Computed values

formula, symmetry, system, theory, result, expt.
ThSi2-type BaGe2 (110), "I4_1/amd, tetragonal", 6.7 Å thick layer, PBE, electronic DOS in a window of about ±0.2 eV centered on the Fermi energy 0.291 states/eV per atom, -
CoPd, "P-3m1, trigonal", -, PBE+rVV10L, electronic DOS in a window of about ±0.2 eV centered on the Fermi energy 0.782 states/eV per atom; avg. Fermi velocity vF 4.038 10⁵ m/s; spin polarisation in the vicinity of the Fermi level -53.77 %; maximum spin magnetic moment on a single atom 1.798 μ_B, "CoPd (alloy, Fm-3m): ordered moment = 2 μB (for Co, neutron diffuse scattering)"
Co4Ru3 (100), "C2/m, monoclinic", 4.1 Å thick layer, r2SCAN, electronic DOS in a window of about ±0.2 eV centered on the Fermi energy 2.084 states/eV per atom, -
NiPd, "R-3m, rhombohedral", -, PBEsol, electronic DOS in a window of about ±0.2 eV centered on the Fermi energy 1.584 states/eV per atom; avg. Fermi velocity vF 2.928 10⁵ m/s; spin polarisation in the vicinity of the Fermi level -76.44 %; maximum spin magnetic moment on a single atom 0.804 μ_B, -
RuCoNiCu, I-4m2, "(100) surface, 5.3 Å film", PBEsol, electronic DOS in a window of about ±0.2 eV centered on the Fermi energy 1.840 states/eV per atom, -
AsBrTa, "R3m, rhombohedral", "atomically thin sheet, 4 layers thick", PBE+rVV10L, electronic DOS in a window of about ±0.2 eV centered on the Fermi energy 0.979 states/eV per atom, -
TiNbRu2, P4/mmm, -, PBE, electronic DOS in a window of about ±0.2 eV centered on the Fermi energy 0.750 states/eV per atom; avg. Fermi velocity vF 3.543 10⁵ m/s, -
C2ScTa (11-20), "R-3m, rhombohedral", 4.8 Å thick layer, r²SCAN+SOC, electronic DOS in a window of about ±0.2 eV centered on the Fermi energy 0.434 states/eV per atom, -